Crystal	Space group	System	Theory	Result	experiment
Hg2(H4TeO6)(H6TeO6)·2H2O	P-1	hole transport	HSE06 + SOC	peak τ-scaled power factor σS²/τ at 300 K 10 ×10¹⁰ W/(m K² s); peak τ-scaled power factor σS²/τ at 600 K 13 ×10¹⁰ W/(m K² s); peak τ-scaled power factor σS²/τ at 900 K 13 ×10¹⁰ W/(m K² s)	-
calcium-ferrite-type CaCr2O4	-	-	r2SCAN+U	heat of formation -2.71 eV per atom	formation enthalpy = -1830 kJ/mol, or -2.71 eV/atom (298 K, thermochemical tables)
Sm2O2Se	P-3m1	at 300 K	r2SCAN	median mean free path of heat-carrying phonons 46 nm; v_median of heat-carrying phonons 2.4 km/s; median τ_ph (heat carriers) 19 ps	-
stillwellite-type calcium borophosphate	-	-	r2SCAN	percent change in lattice parameter a per 1% change in volume 0.34; percent change in lattice parameter c per 1% change in volume 0.33	-